Simulation summary

[rev-vdW-DF2] 2H-WSe2: calculated direct gap Eg,dir = 1.516 eV; vs observed: smallest direct gap = 1.69 eV (as the energy of the A exciton, extrapolated to 0 K, by reflectance contrast spectroscopy, on a flake 20 nm thick)